First-principles data

monoclinic Sc4GaYN6 (P2/m, no. 10) by DFT-PBE -> cell parameter a 5.584 Å, b 3.220 Å, cell length c 7.924 Å
tetragonal Na2Te (I4/mmm, no. 139) by DFT (LDA) -> atomic volume 30.0 Å^3/atom; vs measured: Na2Te (Fm-3m): volume = 32.42 Å³/atom (diffraction)
tetragonal NiRu (101) surface (P4/mmm, no. 123), 8.5 Å film by BLYP -> DOS within ~0.2 eV of EF 1.486 states/eV per atom
rhombohedral B5P3As2 (R3m, no. 160), neutral interstitial boron (B_{i}), 40-atom cell, from the pure elements by vdW-DF-cx (remark: doubtful: it includes the strain energy of another functional's geometry) -> defect formation enthalpy ΔHf 4.91 eV
tetragonal SnNa3 (100) surface (I4/mmm, no. 139), 4.8 Å film by r²SCAN+SOC (remark: doubtful: it includes the strain energy of another functional's geometry) -> surface energy σ 0.27 J m-2
cubic Cd3CaRb4Cl12 (Im-3m, no. 229) by DFT (LDA) -> atomic volume 26.9 Å^3/atom
CoC2N2S2 (C2/m), sheet, 1 layer by rev-vdW-DF2 -> WF 4.83 eV
rhombohedral ZnSiN2 (11-20) surface (R3m, no. 160), 6.1 Å film by DFT-PBE (remark: doubtful: it includes the strain energy of another functional's geometry) -> surface energy σ 1.00 J m-2
cubic ZnLi2Ge (110) surface (F-43m, no. 216), 4.3 Å film by DFT (LDA) (remark: doubtful) -> DOS within ~0.2 eV of EF 0.119 states/eV per atom
wurtzite GaP (11-20) surface (P6_3mc, no. 186), 7.8 Å film by PBEsol+D3(BJ) -> electron affinity 3.79 eV; vs measured: GaP (F-43m): electron affinity = 4 eV (300 K)
rhombohedral Mg (0001) surface (R-3m, no. 166), 13.1 Å film by DFT (LDA) -> WF 3.39 eV; vs measured: Mg (hcp, P63/mmc): work function = 3.86 eV ((0001) face)
cubic InCuAuCo (F-43m, no. 216) by PW91 (remark: doubtful) -> magnetization M 0.14 μB per atom
trigonal Al2SrSi2 (10-11) surface (P-3m1, no. 164), 13.0 Å film by DFT-PBEsol -> WF 3.61 eV
cubic SnCd4SiO8 (F-43m, no. 216), indium dopant on a cadmium site (In_{Cd}), 12.5% In by DFT-PBE -> cell parameter a 9.075 Å, mean dopant-site bond length (CN = 6) 2.255 Å, change in cell volume per atom 0.566 %
PbCl2 (Fm-3m), (110) surface, 7.3 Å film by DFT-PBEsol -> mean nearest-neighbor separation 2.909 Å, vertical distance between the film's topmost and bottommost nuclei 4.808 Å, shortest interatomic distance 2.824 Å
GaSc3B2N6 (Cm) by DFT-PBE -> atomic volume 11.6 Å^3/atom
delafossite LaCuO2 (R-3m), (11-20) surface, 7.6 Å film by DFT-PBEsol -> mean nearest-neighbor separation 1.920 Å, vertical distance between the film's topmost and bottommost nuclei 5.441 Å, shortest interatomic distance 1.789 Å
rhombohedral Bi2Se3 (R-3m, no. 166), two-dimensional (2D) nanosheet, 1 layer by DFT (LDA) -> electron affinity 5.37 eV
α-quartz SiO2 (P3_121, no. 152), hydrogen dopant on an oxygen site (H_{O}), 1 in 18 by DFT-PBEsol -> cell length c 5.395 Å, mean dopant-site bond length (CN = 2) 1.865 Å, change in cell volume per atom 4.564 %
Ga3As2Sb (P3m1), (11-20) surface, 8.4 Å film by DFT-PBEsol -> electron affinity 4.00 eV
monoclinic Sn2HfS4Se2 (Cm, no. 8) by PET-OMAD-S+D3(BJ) (machine-learned potential) -> E_form -0.84 eV atom⁻¹
In6Se3Te2S, two-dimensional (2D) nanosheet by WC -> calculated band-gap energy 1.59 eV
trigonal GaCu2ScO4 (11-20) surface (P-3m1, no. 164), 7.7 Å film by DFT-r2SCAN -> calculated band-gap energy 1.22 eV
1T-PtSe2 (P-3m1) by LDA (VWN) -> DOS within ~0.2 eV of EF 0.259 states/eV per atom
orthorhombic MoW3Si8 (010) surface (Cmmm, no. 65), 3.9 Å film by DFT-r2SCAN -> WF 4.53 eV
hexagonal HfSSe (P6_3mc, no. 186), two-dimensional (2D) nanosheet, 3 layers by PBE+D3(BJ) -> cleaving energy 0.41 J m-2
orthorhombic SiC3 (Imm2, no. 44) by DFT-r2SCAN -> ρ_calc 3.289 g/cm3, mean nearest-neighbor separation 1.627 Å, cell parameter a 2.792 Å, b 9.429 Å, cell length c 4.920 Å, mean Si–neighbor distance (4 nearest neighbors) 1.866 Å
orthorhombic AlCo2Ir (010) surface (Immm, no. 71), 8.2 Å film by DFT-PBEsol -> DOS within ~0.2 eV of EF 1.084 states/eV per atom, electron spin polarization in an energy window around EF -48.17 %, largest on-site spin moment 1.649 μ_B
orthorhombic Si3C2Ge (100) surface (Imm2, no. 44), 4.7 Å film by DFT-PBEsol -> DOS within ~0.2 eV of EF 0.545 states/eV per atom
monoclinic Al8Nb3 (110) surface (C2/m, no. 12), 10.6 Å film by DFT-PBE -> surface energy σ 1.84 J m-2
β-Ge3N4 (0001) surface, 6.2 Å film by PBE0@PBE -> IP 7.41 eV
thenardite (Na2SO4) by MACE-MPA-0 (machine-learned potential) -> atomic volume 13.3 Å^3/atom; vs measured: volume = 12.67 Å³/atom (diffraction)